Simulation summary

At the vdW-DF level, Au1 Cl1 Ga1 N1 (space group R3m, no. 160) shows a formation energy of -0.06 eV per atom. According to PBEsol, Ca3MnO4 (space group C2/m) has a lattice constant a of 10.93 Å, a lattice constant b of 3.320 Å, a lattice constant c of 5.742 Å, a density of 3.869 g/cm³, a mean distance to the nearest neighbour of 2.310 Å and a β of the conventional cell of 99.73 °. Experimentally, F2 O1 Pb2 (P42/nmc) has a volume of 19.02 Å³/atom (diffraction). According to SevenNet-l3i5 (machine-learned potential), F2 O1 Pb2 (space group Cmmm, no. 65) has a volume of 18.4 Å³ per atom. According to PET-OMat-S (machine-learned potential), Al1 C2 W3 (space group P6₃/mmc, no. 194) has a shear modulus (Hill average) of 100.6 GPa, a Young's modulus (Hill average) of 263.5 GPa, an elastic constant C11 of 356.5 GPa, an elastic constant C12 of 140.1 GPa, an elastic constant C13 of 190.9 GPa and an elastic constant C33 of 325.6 GPa. In the lab, unstrained Sb2 Se3 (Pnma) shows an electron mass of 2.2 m_e. According to PBE+D3(BJ), Sb2 Se3 (space group Pnma, no. 62) (+3% [010] uniaxial strain, lateral dimensions fixed) (remark: doubtful) has a mean electron effective mass of 0.25 electron masses. At the PET-OMat-S (machine-learned potential) level, As1 Ca3 Sb1 (space group Pm3̄m, no. 221) (-1.2% uniaxial strain parallel to [110]) shows a lowest optical phonon at the zone centre (negative if imaginary) of -61.29 cm⁻¹. At the B3LYP level, Mo1 S1 Se3 W1 (space group P3m1, no. 156) (+3% [0001] uniaxial strain, lateral dimensions fixed) shows a theoretical smallest direct gap of 1.795 eV. At the PBE level, Ge2 O8 Ta1 Y1 (space group I4̄m2, no. 119) shows a volume of 12.2 Å³ per atom. At the PBE0 level, As1 Cs2 Se1 Y1 (space group P6̄m2, no. 187) (under biaxial strain of +2% in the (0001) plane, other dimensions fixed) (remark: doubtful: the step to a band edge, which was taken from another method's bands, may not hold here) shows a theoretical smallest direct gap of 1.199 eV. According to mBJ, GeHf2O6 (space group C2) (remark: doubtful) has a hole mass (harmonic mean over directions) of 4.517 m_e. At the LDA level, C3 Hf1 Si2 (space group P3m1, no. 156) (remark: doubtful: it includes the strain energy of another functional's geometry) shows a formation energy of 0.51 eV per atom. At the PBE level, In2NAs (space group R3m) shows a lattice constant a of 3.927 Å, a lattice constant c of 20.02 Å, a density of 5.934 g/cm³, a mean distance to the nearest neighbour of 2.322 Å, a shortest distance from N to its first shell of neighbours of 2.185 Å and a longest distance from N to its first shell of neighbours of 2.338 Å. According to PBE, Co1 Re2 Si1 (space group F4̄3m, no. 216) has a net magnetic moment of 0.46 μB per atom. At the MACE-MPA-0 (machine-learned potential) level, Ge3 Si3 Sn2 (space group Cm, no. 8) (-1% uniaxial strain parallel to [100]) shows a volume of 24.6 Å³ per atom. According to PBE+U, Cr1 F6 K1 Tl2 (space group Fm3̄m, no. 225) has a net magnetic moment of 0.30 μB per atom. At the PBEsol level, TaN (space group P63mc) (remark: doubtful) shows a mean Fermi velocity of 3.073 10⁵ m/s.